Formula; Symmetry; Case; Method; Remark; Calculated band gap [eV]; observed
K₂CdSnI₆ (potassium cadmium tin iodide); R3; under biaxial strain of -2% in the (0001) plane; DFT-r2SCAN; -; 1.5; -
PtAuSb₂ (platinum gold antimonide); P3̄m1; -; DFT-HSE06; -; 0.0; -
SrVF6; R-3m; spins alternating (0001) planes; DFT-HSE06; -; 3.4; -
La4Y2Si3Se3; C2/m; -; HISS; -; 0.0; -
LiSc₂OsO₆ (lithium scandium osmium oxide); P2₁/c; +1.5% biaxial strain parallel to (001), zero out-of-plane strain; GW (G0W0@r2SCAN); -; 2.0; -
Ti-V-Mo-Ga compound TiVMoGa₄; I4̄m2; -; DFT-HSE06; -; 0.0; -
AgCuGeHgTe₄; C2; C2 site ordering; DFT (LDA); -; 0.0; -
YWN₃ (yttrium tungsten nitride); C2/c; -; rSCAN; -; 2.6; -
In2SnSi3O11; P1; -; mBJ; -; 4.3; -
AgMoP₂S₆; P2/c; -; PBEsol+DMFT; -; 0.0; -
TiRuRhAl; F-43m; +1.2% biaxial strain in the (110) plane; DFT-HSE06; doubtful; 0.4; -
NbV₃O₁₀ (niobium vanadium oxide); P1; -; DFT-HSE06; -; 3.4; -
AlO₃Si; P3̄1m; -; r2SCAN0; -; 7.9; -
C₁₆H₈N₂; P1̄; -; TPSS; -; 1.6; -
GeSi; Pmma; -; rSCAN; -; 0.6; Si0.5Ge0.5 (alloy, amorphous): optical gap = 1.43 eV (film, hydrogenated a-Si,Ge:H, about 50 at.% Ge, magnetron sputtered, Tauc plot)
SnPt₄Te₁₀ (tin platinum telluride); C2/m; external pressure of 3 GPa; r2SCAN+D3(BJ); -; 0.0; -
MgO₆SSr₂; Fm3̄m; -; GW (G0W0@PBE); -; 4.6; -
Hf3B4; Immm; at 15 GPa; DFT-r2SCAN; -; 0.0; -
Ca3Cu2O4Cl2; I4/mmm; +2% biaxial strain in the (100) plane; DFT-r2SCAN; -; 0.0; unstrained Ca3Cu2O4Cl2 (I4/mmm): band gap = 1.4 eV (single crystal, 77 K, scanning tunnelling spectroscopy)
Sr-Au-Zn-Ga compound SrAuZn₂Ga; I4mm; -; DFT-HSE06; -; 0.0; -
Tl2CdPbS4; I-42m; -; revPBE0; -; 2.0; -
Ti₄O₅ (titanium oxide); I4/m; under uniaxial strain of +3% in the [001] direction; AM05; -; 0.0; -
C₂H₈CaN₂O₄Te₂; P2₁/c; external pressure of 8 GPa; rVV10; -; 2.6; -
Hg₇MgS₅Se₃; P3m1; -; DFT-HSE06; -; 0.2; -
K₂SSeTeZn₂; Cm; -; DFT-HSE06; -; 2.7; -
CRe₂Si₂Y₂; C2/m; external pressure of 12 GPa; DFT (LDA); -; 0.0; -
Mn₅SeTe₄; I4̄m2; ↑↓↑↓ spin stacking of (100) planes; DFT-PBEsol; -; 1.0; -
Zr2FeAs2; P63/mmc; -; v2-sregTM; -; 0.0; -
TaTi; P4/nmm; -1.5% biaxial strain in the (100) plane; DFT-PBEsol; -; 0.0; -
C₁₆H₂₄Br₄CuN₂; C2; fixed C₁₆H₂₄Cl₄CuN₂ cell; N12; -; 0.4; -
PuCl₃ (plutonium chloride); P6₃/mmc; -; DFT (LDA); doubtful; 0.0; -
Rh-Cu-Al compound Rh₂CuAl₄; I4/mmm; -; DFT-HSE06; -; 0.0; -